Computed values

[GGA-PBEsol] PdFe8Pt3 (space group No. 10): polycrystalline P-wave velocity = 4.761 km s⁻¹, aggregate shear-wave velocity V_S = 2.267 km s⁻¹, Debye characteristic temperature from elastic data = 325.1 K
[LDA] PtPdCuGa (space group P4mm): formation enthalpy = -0.44 eV per atom
[MACE-MPA-0 (machine-learned potential)] Rh6FeCuGa8 (space group No. 139): elastic stiffness c44 = 65.10 GPa, Poisson's ratio from the Hill-averaged bulk and shear moduli = 0.352, polycrystalline P-wave velocity = 4.857 km s⁻¹, aggregate shear-wave velocity V_S = 2.321 km s⁻¹, Debye characteristic temperature from elastic data = 324.4 K
[r2SCAN+rVV10] Sn2ZnCdTe4 (space group No. 156), under biaxial strain of +1% in the (0001) plane: volume = 35.2 Å^3/atom
[rVV10] C12H36Cl12O6S6Tc3 (space group No. 2): magnetization M = 0.12 μB/atom
[r²SCAN] HfGeSe4 (space group No. 88): density ρ = 6.897 g/cm^3, average nearest-neighbor distance ⟨d_NN⟩ = 2.479 Å, cell length a = 6.262 Å, length of lattice vector c = 13.93 Å, average Se-site bond length (first coordination sphere) = 2.435 Å
[r2SCAN+D3(BJ)+SOC] S (sulphur) (space group No. 67): hole effective mass (harmonic mean over directions) = 0.596 m0
[GGA-PBEsol] CoNi3 (space group I4/mmm): magnetization M = 0.87 μB/atom [experimental value: CoNi3 (Fm-3m): saturation moment per atom = 0.9 μB (extrapolated to 0 K and infinite field, magnetic induction)]
[HSE12s] Fe7Co (space group No. 139): average DOS within approximately ±0.2 eV of the Fermi level = 0.404 states/eV per atom, spin polarization around the Fermi energy = -53.75 %, maximum site-projected spin moment = 3.118 μB
[HSE] HfZrMoSe6 (space group No. 149): maximum site-projected spin moment = 2.017 μB
[GGA-PBEsol] CdH12TeO9 (space group No. 146) (remark: doubtful): m_e* = 1.57 m0
[HSE] CdIn2O4 (cadmium indate) (space group No. 111): volume = 17.6 Å^3/atom [experimental value: CdIn2O4 (Fd-3m): volume = 13.75 Å³/atom (diffraction)]
[r²SCAN] MgHf2Ni9 (space group P4/mmm), +2.4% biaxial strain in the (001) plane, other dimensions held: average DOS within approximately ±0.4 eV of the Fermi level = 0.613 states/eV per atom, spin polarization around the Fermi energy = -39.22 %, maximum site-projected spin moment = 0.539 μB, avg. in-plane stress (+ = tension) = 8.554 GPa
[r²SCAN] ordered Fe2Si1.5Ge1.5 (space group No. 21): calculated band gap = 0.28 eV
[GGA-PBEsol] V3Fe (space group No. 223): average DOS within approximately ±0.2 eV of the Fermi level = 0.795 states/eV per atom, Hill shear modulus = 103.2 GPa, modulus of elasticity (Hill average) = 269.9 GPa, elastic stiffness c11 = 426.5 GPa, elastic stiffness c12 = 138.0 GPa, elastic stiffness c44 = 82.22 GPa
[LAK] Ag4CuNiSn2 (space group No. 6): average DOS within approximately ±0.2 eV of the Fermi level = 0.331 states/eV per atom